Crystal	Space group	Functional	Volume [Å³ per atom]	experiment
tungsten nickel boride (W₂NiB₃)	Cmcm	r2SCAN meta-GGA	9.6	-
TiTaC2	R-3m	DFT (PBE)	10.7	-
lithium magnesium germanide (Li₂Mg₃Ge₂)	Ibam	r2SCAN meta-GGA	18.9	-
LuScB8	Cmmm	r2SCAN meta-GGA	9.6	-
barium copper titanium selenide (BaCu₂TiSe₄)	Pbcm	HSEsol	24.1	-
yttrium cobalt ruthenium boride (Y₂Co₃Ru₃B₄)	P2/m	r2SCAN meta-GGA	12.0	-
SbSBrCl₆	P-1	r2SCAN+D4	29.9	-
Na₄Cu₃MnO₁₀(O₂)	Cm	r2SCAN meta-GGA	14.8	-
Na2GeO3	Cmc21	DFT (PBE)	14.4	volume = 13.78 Å³/atom (diffraction)
FrTlI₂Br₂	C2/c	r2SCAN+rVV10	45.8	-
KLiS₂O₇	C2	r2SCAN meta-GGA	13.1	-
Sr₂CmTaO₆	Pc	r2SCAN meta-GGA	14.7	-
sodium lithium aluminum fluoride (Na₂LiAlF₆)	Fm-3m	r2SCAN meta-GGA	10.5	Na2LiAlF6 (P21/c): volume = 10.63 Å³/atom (293 K, diffraction)
silver nickel fluoride (Ag₃Ni₂F₇)	Cm	r2SCAN+U	12.7	-
strontium magnesium rhodium hydride (SrMgRhH₆)	F-43m	r2SCAN meta-GGA	10.1	-
L12 LaSn3	Pm-3m	r2SCAN meta-GGA	27.7	volume = 27.17 Å³/atom (diffraction)